* Ba2Si3O8 [P21]: PBEsol+D3(BJ) (remark: doubtful) hole mass (harmonic mean over directions) 4.517 m_e
* ZrCo$_{5}$ [F-43m], -2.4% uniaxial strain along [111]: PBEsol energy relative to the unstrained cell 5.481 meV/atom, uniaxial stress, positive in tension -6.050 GPa
* Ta$_{2}$NbIr$_{3}$Al$_{3}$ [Amm2]: r2SCAN density of states within about 0.2 eV of the Fermi level 0.388 states/eV per atom
* AlGaS$_{2}$Te [Pmm2]: HSE06 calculated band gap 3.2 eV
* Ti$_{4}$HfSiN$_{2}$ [P-6m2]: HSE06 density of states within about 0.2 eV of the Fermi level 0.485 states/eV per atom
* ZnNi2Br6 [P-31m]: SCAN calculated band gap 2.1 eV
* Hf$_{3}$Nb$_{3}$Pt$_{2}$ [Pmm2]: HSE06 calculated band gap 0.0 eV
* Hf$_{2}$FeAl [P4/mmm]: PBEsol density 10.91 g/cm³, mean distance to the nearest neighbour 2.747 Å, lattice constant a 3.178 Å, mean distance from the Al site to its 12 nearest neighbours 2.988 Å
* MnSeTe [P3m1]: rVV10 magnetic moment 1.0 μB/atom
* VFe$_{2}$Ni$_{3}$ [P4/mmm], +2.4% biaxial strain in the (001) plane, other dimensions held: r2SCAN density of states within about 0.2 eV of the Fermi level 0.699 states/eV per atom, spin polarisation near the Fermi level -25.09 %, largest spin moment on one atom 2.921 μB
* Sr2Sn2SeS3 [I4/mmm]: HSE06 calculated smallest direct gap 0.326 eV
* GaAl5P5As [P3m1]: LDA electron effective mass 0.33 m_e
* AuCu$_{2}$Li [I-4m2]: PBEsol elastic Debye temperature 289.6 K
* MgAgAlSe$_{3}$ [Cm], -3% uniaxial strain along [010]: HSE06 calculated smallest direct gap 1.905 eV, hole mass (harmonic mean over directions) 0.834 m_e, energy relative to the unstrained cell 4.199 meV/atom, uniaxial stress, positive in tension -1.782 GPa
* hexagonal La$_{2}$O$_{3}$ [P-3m1], -2% biaxial strain in the (11-20) plane: PET-OMat-S (machine-learned potential) volume 16 Å³/atom [lab value: unstrained La2O3 (Ia-3): volume = 18.62 Å³/atom (diffraction)]
* C$_{9}$H$_{5}$N [P-1], at 2 GPa: LDA calculated smallest direct gap 2.780 eV